Task: estimate the DD-r²SCANH result for CdZn3S4 [#215].
Answer: calculated band gap 3.48 eV
Measurements on Cd0.25Zn0.75S (alloy, P63mc) find a band gap of 3.2 eV (film, optical absorption).

Q: What does r²SCAN give for ZrGaAl2 [#139] (remark: without LO-TO splitting)?
A: The ω_max(Γ) is 305 cm^-1.